DFT results

## ScIn3B2N6 (Cm)
PET-OMat-S (machine-learned potential) results
heat of formation: -0.19 eV atom⁻¹

## AlGa2N3 (Imm2)
DFT (PBEsol) results
V/N: 11.1 Å³ per atom

## Al2FeO4F (P1)
PBE+U results
heat of formation: -2.75 eV atom⁻¹

## AgTe3 (Im-3m), uniaxially strained by +1.5% along [111], zero transverse strain
DFT (PBE) results
average nearest-neighbor distance: 3.088 Å
minimum first-shell coordination distance d_min of Ag: 3.088 Å
maximum first-shell bond length around silver: 3.088 Å

## MgO, -0.75% [110] uniaxial strain
GW (G0W0 from PBE) results
theoretical direct band gap: 6.929 eV
experiment: unstrained MgO (magnesia, Fm-3m): band gap 7.8 eV

## ZnCd3O4 (P-43m)
r2SCAN meta-GGA results
a: 4.954 Å
ρ: 6.372 g/cm3
average nearest-neighbor distance: 2.067 Å
minimum first-shell coordination distance d_min of Cd: 2.204 Å
maximum first-shell bond length around cadmium: 2.204 Å

## ordered Mo0.25W0.75Te2 (Pm)
PBE+D3(BJ) results
minimum first-shell coordination distance d_min of Te: 2.708 Å
maximum first-shell bond length around tellurium: 2.819 Å

## ZnCaC2O6 (R-3)
DFT (PBEsol) results
ε_s: 9.6

## Zr4CN3 (R-3m)
DFT (PBE) results
DOS near E_F (about ±0.2 eV): 0.296 states/eV per atom

## TaScO4 (P-4m2)
DFT (PBEsol) results
V/N: 10.4 Å³ per atom

## Se (Pm-3m)
PBE+D4 results
V/N: 21.8 Å³ per atom
experiment: Se (P21/c): volume 30.13 Å³/atom (diffraction)

## Ni2CoFe (R-3m), under biaxial strain of -1% in the (0001) plane
LDA (VWN) results
DOS near E_F (about ±0.2 eV): 1.131 states/eV per atom
mean carrier speed at the Fermi energy: 2.966 10⁵ m/s
spin polarisation of the electronic states near the Fermi level: -54.74 %
maximum local spin moment: 2.166 Bohr magnetons

## CdMgSSe (R3m), uniaxially strained by +2.4% along [0001], zero transverse strain
DFT (PBEsol) results
min. optical phonon freq. at Γ (imag. as negative): 48.91 cm-1

## Cu
PBE+SOC results
DOS near E_F (about ±0.2 eV): 0.301 states/eV per atom
mean carrier speed at the Fermi energy: 10.93 10⁵ m/s

## Ti2PbSrO6 (I-42m), under biaxial strain of +0.5% in the (001) plane
DFT (PBEsol) results
remark: doubtful
effective mass of electrons: 0.62 mₑ

## Mg2CaN2 (P-3m1)
r²SCAN+D4 results
V/N: 13.0 Å³ per atom

## In8Te2Se3S3 (Cm)
PET-OMat-S+D3(BJ) (machine-learned potential) results
min. optical phonon freq. at Γ (imag. as negative): 26.60 cm-1

## zinc-blende GaN (F-43m), -1.5% [111] uniaxial strain
DFT-LDA results
⟨ε_∞⟩: 6.090
experiment: unstrained GaN (zinc blende, F-43m): electronic permittivity 5.35 (single crystal, 300 K)

## BiAlO3 (Pm-3m), with the lattice vectors of TiBiO3
DFT (PBEsol) results
theoretical direct band gap: 1.749 eV

## Al3GaZnMgO8 (R3m), under biaxial strain of +1.6% in the (0001) plane, other dimensions fixed
DFT (PBEsol) results
effective mass of electrons: 0.32 mₑ

## PtTi2Ba4O10 (Cmce), uniaxially strained by +3% along [010], zero transverse strain
DFT (PBE) results
remark: doubtful
hole effective mass m_h* harmonically averaged over directions: 2.491 mₑ

## ordered Ge0.75Si0.25 (P-3m1), -0.8% [0001] uniaxial strain
DFT (PBE) results
a: 4.016 Å
cell length c: 13.07 Å
ρ: 4.474 g/cm3
average nearest-neighbor distance: 2.447 Å
minimum first-shell coordination distance d_min of Ge: 2.437 Å
maximum first-shell bond length around germanium: 2.482 Å

## GaLu2P3 (P-6m2)
DFT (PBEsol) results
remark: doubtful
DOS near E_F (about ±0.2 eV): 0.243 states/eV per atom

## MoWNb (P3m1), under biaxial strain of -3% in the (0001) plane
DFT (PBEsol) results
V/N: 15.7 Å³ per atom

## delta-HfN, under biaxial strain of -0.8% in the (001) plane
r2SCAN meta-GGA results
V/N: 11.4 Å³ per atom
experiment: unstrained HfN (Fm-3m): volume 11.53 Å³/atom (diffraction)

## ordered ZnS0.75Se0.25 (P3m1), under biaxial strain of +0.5% in the (0001) plane
DFT (PBEsol) results
E(ε) − E(0): 0.354 meV atom⁻¹
average in-plane stress (tensile positive): 0.714 GPa

## SnMgAs2 (R3m)
r2SCAN meta-GGA results
remark: doubtful
DOS near E_F (about ±0.2 eV): 0.033 states/eV per atom

## hexagonal Li3Sb (P6_3/mmc), with the lattice vectors of Li3Bi
GW (G0W0 from PBE) results
theoretical energy gap: 1.20 eV
experiment: Li3Sb (hexagonal, P63/mmc): band gap 1.0 eV (n-type)

## GeSe, 2D form, uniaxial strain of +2.25% parallel to the shortest primitive vector
DFT (PBEsol) results
ionisation energy: 4.47 eV

## γ-Si3N4 (Fd-3m)
HSE06@PBE results
theoretical energy gap: 4.74 eV
experiment: band gap 4.8 eV (c (cubic))

## TaNb2AsO10 (Pm)
DFT (PBE) results
remark: doubtful: it relaxed to a cell whose proportions differ from the given one's by over 8%
heat of formation: -2.24 eV atom⁻¹

## TiLaSi2 (Pmn2_1), under biaxial strain of +1% in the (001) plane
DFT (PBE) results
a: 3.809 Å
b lattice parameter: 7.838 Å
cell length c: 5.390 Å
ρ: 5.014 g/cm3
average nearest-neighbor distance: 2.647 Å
minimum first-shell coordination distance d_min of La: 2.980 Å